{"compound": "intermetallic NbPt3", "space_group": "P4/mmm", "method": "HSEsol", "theoretical Eg [eV]": 0.00}
{"compound": "scandium niobium boride ScNb2B6", "space_group": "P6/mmm", "method": "vdW-DF-cx", "theoretical Eg [eV]": 0.00}
{"compound": "intermetallic SrMgGa4", "space_group": "P-6m2", "method": "HSE06 hybrid DFT", "theoretical Eg [eV]": 0.00}
{"compound": "chalcopyrite MgSiP2", "system": "at 1 gigapascals", "method": "MN15", "theoretical Eg [eV]": 3.14, "measured": "MgSiP2 (chalcopyrite, I-42d) at ambient pressure: band gap = 2.34 eV (UV-vis-NIR transmittance)"}
{"compound": "half-Heusler TaIrGe", "system": "in the TaIrSi lattice", "method": "rev-vdW-DF2", "theoretical Eg [eV]": 0.92, "measured": "unstrained TaIrGe (cubic half-Heusler (LiAlSi-type), F-43m): band gap = 1.64 eV (ceramic, 300 K, UV-vis diffuse reflectance)"}
{"compound": "Hf2CB", "space_group": "P4/nmm", "method": "DFT-LDA", "theoretical Eg [eV]": 0.00}
{"compound": "Sn2TiS3Se3", "space_group": "P3m1", "method": "r²SCAN0", "remark": "doubtful", "theoretical Eg [eV]": 1.92}
{"compound": "magnesium zinc telluride MgZnTe2", "space_group": "I-42d", "method": "r2SCAN meta-GGA", "theoretical Eg [eV]": 2.42}
{"compound": "copper cadmium gallium selenide CuCd2GaSe4", "space_group": "I-4", "system": "under biaxial strain of -3.6% in the (110) plane, other dimensions fixed", "method": "HSE06 hybrid DFT", "theoretical Eg [eV]": 1.37}
{"compound": "CuNbO3", "space_group": "C2/m", "method": "BLYP", "theoretical Eg [eV]": 1.17, "measured": "band gap = 2.0 eV"}
{"compound": "intermetallic TaAg2In", "space_group": "P4mm", "system": "in the ZrAg2In lattice", "method": "MS1", "theoretical Eg [eV]": 0.00}
{"compound": "intermetallic Hf2VIn", "space_group": "P4/mmm", "method": "SCAN+rVV10", "theoretical Eg [eV]": 0.00}
{"compound": "Ga4Te3SSe2", "space_group": "Cm", "method": "DFT (PBEsol)", "theoretical Eg [eV]": 0.60}
{"compound": "cubic SrF2", "space_group": "Fm-3m", "method": "TPSS", "theoretical Eg [eV]": 7.48}
{"compound": "ScAl3Si2O10", "space_group": "Pnn2", "method": "HSE06 hybrid DFT", "theoretical Eg [eV]": 6.78}
{"compound": "KNbO3", "space_group": "Amm2", "system": "+2.4% biaxial strain in the (001) plane, other dimensions held", "method": "DD-RSH-CAM", "theoretical Eg [eV]": 4.53}
{"compound": "Al5PBi2Sb2", "space_group": "R3m", "system": "under biaxial strain of +1.6% in the (0001) plane, other dimensions fixed", "method": "DFT-LDA", "theoretical Eg [eV]": 0.00}
{"compound": "Hf2S2SeTe", "space_group": "P3m1", "system": "in the Ti2S2SeTe lattice", "method": "r²SCAN+rVV10", "theoretical Eg [eV]": 0.00}
{"compound": "lanthanum cobalt phosphide LaCoP", "space_group": "I4_1md", "system": "ε_biax = +1.6% in the (001) plane", "method": "PBEsol+DMFT", "theoretical Eg [eV]": 0.00}
{"compound": "LuOH", "space_group": "R-3m", "method": "DFT (PBEsol)", "theoretical Eg [eV]": 2.54}
{"compound": "layered LiMoO2", "space_group": "R-3m", "method": "HSE12s", "theoretical Eg [eV]": 0.00}
{"compound": "intermetallic CaMgAl2", "space_group": "Fm-3m", "system": "in the CaMgIn2 lattice", "method": "HSE06 hybrid DFT", "theoretical Eg [eV]": 0.00}
{"compound": "scandium aluminum nitride Sc3AlN4", "space_group": "Pm-3m", "system": "ε_biax = +4.5% in the (001) plane", "method": "HSE12s", "theoretical Eg [eV]": 1.58}
{"compound": "Ca2MgAsSb", "space_group": "Cmc2_1", "method": "HSE06 hybrid DFT", "theoretical Eg [eV]": 1.67}
{"compound": "intermetallic Au2AgPdIn2", "space_group": "C2", "method": "r2SCAN meta-GGA", "theoretical Eg [eV]": 0.00}
{"compound": "hafnium vanadium nitride HfVN2", "space_group": "P-6", "system": "in the NbVN2 lattice", "method": "HSE06 hybrid DFT", "theoretical Eg [eV]": 0.00}
{"compound": "rubidium calcium thorium oxide Rb2CaThO4", "space_group": "P2/m", "method": "HSE06 hybrid DFT", "theoretical Eg [eV]": 4.62}
{"compound": "tantalum nickel germanide TaNiGe2", "space_group": "P4/mmm", "method": "HSE06 hybrid DFT", "theoretical Eg [eV]": 0.00}
{"compound": "intermetallic ScPt2Zn3", "space_group": "P6/mmm", "method": "DFT-LDA", "theoretical Eg [eV]": 0.00}
{"compound": "Tl2HfBr2I4", "space_group": "C2/m", "method": "DFT (PBEsol)", "theoretical Eg [eV]": 1.99}
{"compound": "CuAu-ordered GaAlN2", "space_group": "P-4m2", "system": "at 12 GPa", "method": "HSE06@PBE", "theoretical Eg [eV]": 4.62}
{"compound": "delafossite CuGaO2", "space_group": "R-3m", "system": "ε_biax = +1% in the (10-10) plane", "method": "evGW0@PBEsol", "theoretical Eg [eV]": 2.21, "measured": "unstrained CuGaO2 (R-3m): band gap = 2.55 eV (powder, optical absorption)"}